DFT results

Ta2Ni4Al3Ga3 [I4/mmm], on the lattice of V2Ni4Al3Ga3 by MACE-MPA-0 (machine-learned potential) (remark: without LO-TO splitting) -> highest Γ-point phonon frequency 345 cm-1
TiSiC2 [R3m] by r2SCAN-L -> volume per atom 11.7 Å³/atom
TaSi2C3 [P3m1], +1% uniaxial strain along [0001] by DFT-r2SCAN (remark: without LO-TO splitting) -> highest Γ-point phonon frequency 785 cm-1
Ti4N3 [Cmmm], -2.25% uniaxial strain along [010] by DFT-r2SCAN (remark: without LO-TO splitting) -> highest Γ-point phonon frequency 646 cm-1
SrCd2Sn2 [I4/mmm] by MACE-MPA-0 (machine-learned potential) -> wavenumber of the lowest-lying optical phonon at the Brillouin zone centre (negative if imaginary) -25.44 cm-1
AuCuZnAl [P4mm] by DFT-r2SCAN -> calculated band gap Eg 0.00 eV
hexagonal ZrP [P6_3/mmc] by DFT-PBEsol -> calculated band gap Eg 0.00 eV
ScPdP [P-62m] by DFT-PBEsol -> near-Fermi-level density of states (DOS, window half-width ≈ 0.2 eV) 0.214 states/eV per atom, modulus of rigidity (Hill average) 76.04 GPa, VRH Young's modulus 195.4 GPa, c11 247.1 GPa, c12 100.3 GPa, c13 109.6 GPa
Ti3VRh2Pt2 [Fmmm] by DFT-r2SCAN (remark: not the ground state; doubtful) -> ΔHf -0.78 eV per atom
InGa3AsBi3 [Amm2], -0.5% isotropic strain within the (001) plane by DFT-PBEsol -> wavenumber of the lowest-lying optical phonon at the Brillouin zone centre (negative if imaginary) 25.85 cm-1
BaAl2Te2Se2 [Pnc2] by DFT (LDA) (remark: doubtful: it includes the strain energy of another functional's geometry) -> ΔHf -1.05 eV per atom
Hg2Mg2S3Se [Pmm2] by DFT-r2SCAN -> wavenumber of the lowest-lying optical phonon at the Brillouin zone centre (negative if imaginary) 24.17 cm-1
CuHg2BS4 [I-4], +1.5% uniaxial deformation along [100] by HSE12s -> calculated band gap Eg 1.33 eV
1T-TaS2 by vdW-DF-cx -> volume per atom 18.7 Å³/atom [experiment: TaS2 (Fmm2): volume 35.06 Å³/atom (diffraction)]
BaTa2O6 [P-31m], +1.6% isotropic strain within the (0001) plane by DFT-PBEsol -> calculated minimum direct band gap 4.112 eV [experiment: unstrained BaTa2O6 (tetragonal, P4/mbm): band gap 3.8 eV]
SrZn4Pd [P-6m2] by DFT-PBEsol -> polycrystalline P-wave velocity 4.042 km/s, aggregate shear-wave velocity VS 2.025 km/s, θD from elastic constants 258.7 K
NbTe2 [R3m] by DFT (LDA) -> near-Fermi-level density of states (DOS, window half-width ≈ 0.2 eV) 0.976 states/eV per atom, Fermi velocity averaged over the Fermi surface 2.483 10⁵ m/s
Ga4AlP4Sb [Imm2], -2% isotropic strain within the (001) plane by DFT-PBEsol -> volume per atom 21.2 Å³/atom
MgRuIn [Pmmm] by HISS -> volume per atom 19.9 Å³/atom
K2CdZnF6 [Fm-3m] by GW (G₀W₀@PBE) -> calculated minimum direct band gap 6.504 eV
orthorhombic LaGaO3 [Pnma], +0.75% isotropic strain within the (001) plane by DFT-r2SCAN -> calculated band gap Eg 4.32 eV [experiment: unstrained LaGaO3 (Pnma): band gap 4.4 eV]
LiAg4F5 [I4/m] by DFT-r2SCAN -> a 7.423 Å, lattice parameter c 4.597 Å, density 6.994 g cm⁻³, avg. NN distance rNN 2.169 Å
half-Heusler TiPtGe [F-43m], +0.75% uniaxial deformation along [110] by DFT-r2SCAN -> calculated band gap Eg 1.06 eV
ZrTiGe2Si2 [C2/m] by DFT-r2SCAN -> ΔHf -0.25 eV per atom
Hg2SnGeP4 [I-4] by DFT-HSE06 -> wavenumber of the lowest-lying optical phonon at the Brillouin zone centre (negative if imaginary) 41.55 cm-1
LaFe2Si [C2/m] by r2SCAN+rVV10 -> near-Fermi-level density of states (DOS, window half-width ≈ 0.4 eV) 0.741 states/eV per atom, spin polarisation in the vicinity of the Fermi level -18.29 %, max. atomic spin moment ms 2.139 Bohr magnetons
Ga2Al2P3Sb [C2], under 6 GPa by DFT-HSE06 -> wavenumber of the lowest-lying optical phonon at the Brillouin zone centre (negative if imaginary) 88.17 cm-1
YZrPt [P4/nmm] by DFT-HSE06 -> ΔHf -0.97 eV per atom
Zn4SnTe5 [R-3m] by DFT-r2SCAN -> ΔHf -0.24 eV per atom
Zn2Cu [P4/nmm] by DFT-r2SCAN -> volume per atom 13.1 Å³/atom
SrGaAlTe4 [P4/nbm] by DFT-PBEsol -> ΔHf -0.77 eV per atom
Tl2CdGeS4 [I-42m] by GW (G₀W₀@HSE06) -> calculated band gap Eg 2.05 eV